Calculated properties

DFT (PBEsol) gives B2 RhAl (Pm-3m) a phonon-limited resistivity at 300 K along the best direction of 4.41 μΩ cm, a ratio of the highest to the lowest resistivity by direction of 1.00, a phonon-limited resistivity at 77 K by Ziman's formula of 0.52 μΩ cm, a rise of the phonon-limited resistivity with temperature at 300 K of 0.39 % per K, a Drude lifetime of the electrons at 300 K of 45.8 fs and a plasma energy in PBEsol of 4.92 eV. isotropic Eliashberg theory in PBEsol predicts that Nb2Si (I4/mcm) has a superconducting temperature by isotropic Eliashberg theory of 0.2 K. Measurements on CaB2O4 (Pbcn) find a formation enthalpy of -2031 kJ/mol (orthorhombic). HSE06 hybrid DFT gives CaB2O4 (Pbcn) a formation energy of -2.81 eV per atom. r²SCAN+rVV10 gives Pr2Os3Rh3B4 (P6/mmm) (remark: 4f moments left out) a net magnetic moment of 0.00 μB per atom. r²SCAN+rVV10 gives KAcS2 (P6_3/mmc) a formation energy of -2.18 eV per atom. r²SCAN+rVV10 predicts that LiGaGeS4 (I-4) has a change of the mean refractive index with pressure of 20.56 10⁻³ per GPa, a largest stress-optic coefficient of 50.06 per TPa, a largest acousto-optic figure of merit for longitudinal sound of 15.68 10⁻¹⁵ s³/kg and a largest Brillouin figure n⁷p²/ρv of 597 10⁻⁹ m² s/kg. r²SCAN+rVV10 predicts that NaAgSn2Te3 (R3m) has a density of 5.98 g/cm³, an energy above competing phases of 75 meV/atom and a cohesive energy of 3.04 eV/atom. PBE0 gives Ac2Zr3O9 (Pmma) a net magnetic moment of 0.00 μB per atom. r2SCAN meta-GGA predicts that CaB8O6 (R-3m) has a net magnetic moment of 0.00 μB per atom. DFT (PBEsol) predicts that dirhenium pentoxide (Re2O5) (Cmmm) has a phonon-limited resistivity at 300 K along the best direction of 2.94 μΩ cm, a ratio of the highest to the lowest resistivity by direction of 82.17, a phonon-limited resistivity at 77 K by Ziman's formula of 0.53 μΩ cm, a rise of the phonon-limited resistivity with temperature at 300 K of 0.515 % per K, a Drude lifetime of the electrons at 300 K of 26.9 fs and a plasma energy in PBEsol of 4.85 eV. r2SCAN meta-GGA predicts that Rb2SiAs2F12 (R-3) has a formation energy of -2.83 eV per atom. r2SCAN meta-GGA predicts that Ba2CuH6 (Fm-3m) (remark: the magnetic order is undecided) has a largest atomic moment of 0.30 μB, a magnetisation of 0.00 T, a size of the spin polarisation at Fermi level of 0.0 % and a lead of parallel spins over the best other order of -1 meV per magnetic atom. r²SCAN+rVV10 predicts that NbNBr2 (Imm2) has a hole mass in the heaviest direction of 15.07 mₑ, a holes' distance to the next band at their edge of 1.40 eV, an electrons' least distance to the next band, among the states near their edge of 2.41 eV, a holes' least distance to the next band, among the states near their edge of 1.16 eV, an electron mass in the lightest direction within the layers of 0.43 mₑ and a ratio of the heaviest to the lightest electron mass within the layers of 10.1. r²SCAN, of the electrons alone, at long wavelengths predicts that orthorhombic SiP (Cmc21) has a birefringence of 0.536 and a refractive index of 2.911. DD-r²SCANH with spin-orbit coupling gives Li2CdSe2 (R3m) a calculated band gap of 3.01 eV. Experimentally, TaS2 (Fmm2) has a volume of 35.06 Å³/atom (diffraction). vdW-DF-cx predicts that 1T-TaS2 (P-3m1) has a volume of 18.7 Å³ per atom. r2SCAN meta-GGA gives La2YAlC (P4/mmm) a formation energy of -0.33 eV per atom. r2SCAN meta-GGA gives BaC8 (P6/mmm) a net magnetic moment of 0.00 μB per atom. HSE06 hybrid DFT predicts that Ca2Mn4As3P (P-3m1) has a calculated band gap of 0.91 eV. the Bethe-Salpeter equation (on r²SCAN's bands) predicts that antifluorite potassium monoxide (Fm-3m) (gap: G0W0) has a binding energy of the lowest singlet exciton by the Bethe-Salpeter equation of 0.761 eV, a height of the first bright exciton above the lowest singlet of 0.000 meV, a separation of the lowest singlet from the first that isn't dark of 0.000 meV, a total oscillator strength of the first bright exciton of 2.91 per nm³ and a best-polarised oscillator strength of the first bright exciton of 2.9 per nm³. r²SCAN+rVV10 predicts that Y3IrI2Br (P2_1/m) has a density of 6.18 g/cm³, a cohesive energy of 4.97 eV/atom and a states at Fermi level of 0.435 per eV per atom. HSE06 hybrid DFT predicts that MgTi2Ir2Sn2 (I-42d) has a calculated band gap of 1.56 eV. isotropic Eliashberg theory in PBEsol gives Li2BaGe2 (I4/mmm) a superconducting temperature by isotropic Eliashberg theory of 1.4 K. r²SCAN+rVV10 gives KSrCu2P2 (P-3m1) a width of the clear window above the lowest plasmon of 0.04 eV, a width of the hyperbolic range of photon energy of 0.64 eV, a chroma C* of 19, a lightness L* of 65, a redness a* of -15 and a yellowness b* of 12. DFT-LDA gives Li2HgSn (P4/mmm) a net magnetic moment of 0.00 μB per atom. r2SCAN meta-GGA predicts that LiAlGeO4 (R3) has an electronic permittivity of 2.68. r²SCAN+rVV10 predicts that Al9BAsN9 (P3m1) has a net magnetic moment of 0.00 μB per atom. HSE06 hybrid DFT predicts that CdIBr (Pmmn) has a calculated band gap of 2.80 eV. r²SCAN+rVV10 gives Ta2CSe2 (P-3m1) a net magnetic moment of 0.00 μB per atom. r²SCAN+rVV10 predicts that Ti2TaCu2 (I4/mmm) has a formation energy of -0.07 eV per atom. r2SCAN meta-GGA predicts that Cs2Cu2SnS4 (C2) has a net magnetic moment of 0.00 μB per atom. r2SCAN meta-GGA gives Th2SnPo (Fd-3m) a density of 9.65 g/cm³, an energy above competing phases of 38 meV/atom, a cohesive energy of 5.10 eV/atom and a states at Fermi level of 0.62 per eV per atom.